formula	symmetry	theory	result	experiment
Ra2PoO4	I4/mmm	DFT-HSE06	theoretical bandgap energy 0.95 eV	-
hexagonal Al4SiC4	P6_3mc, hexagonal	DD-RSH-CAM	theoretical bandgap energy 2.10 eV	band gap = 2.4 eV (hexagonal, single crystal, UV-Vis-NIR transmittance)
tetragonal SnAu2ZnS4	I-4, tetragonal	r²SCAN+rVV10	formation enthalpy -0.30 eV per atom	-
triclinic Sn15PbBe8Mg8P32	P1, triclinic	r²SCANh	bandgap calculated with spin–orbit coupling (SOC) 1.43 eV; calculated density 3.78 g/cm3; signed distance to the hull of all other phases (positive above) 53 meV/atom	-
monoclinic Mn15SrTeS15	Cm, monoclinic	DFT-HSE06	atomic volume 18.7 Å³ per atom	-
cubic NbZrBaRbO6	F-43m, cubic	DFT-HSE06	theoretical bandgap energy 3.69 eV	-
tetragonal Cd4Pt4Cs	P4/mmm, tetragonal	DFT-r2SCAN	total magnetic moment per atom 0.00 μB per atom	-
orthorhombic Cr2AgF7	Pnma, orthorhombic	DFT-r2SCAN	shear modulus G 33 GPa; Young's modulus (Y) 81 GPa	-
monoclinic CrBa2S4	P2_1/m, monoclinic	DFT-r2SCAN	maximum local magnetic moment 1.78 μ_B; μ_0M_s 0.12 T; ferromagnetic stabilization energy relative to the lowest competing magnetic order 2 meV per magnetic atom	-
rhombohedral MoBeN2	R3m, rhombohedral	DFT-r2SCAN	bulk modulus K 291 GPa	-
LiCd4Zn6InS12	P2/m	r²SCAN+rVV10	formation enthalpy -0.89 eV per atom	-
SrAl2ThO6	I4/mmm	DFT-r2SCAN	calculated density 7.23 g/cm3; signed distance to the hull of all other phases (positive above) 35 meV/atom; cohesive energy per atom 6.75 eV per atom	-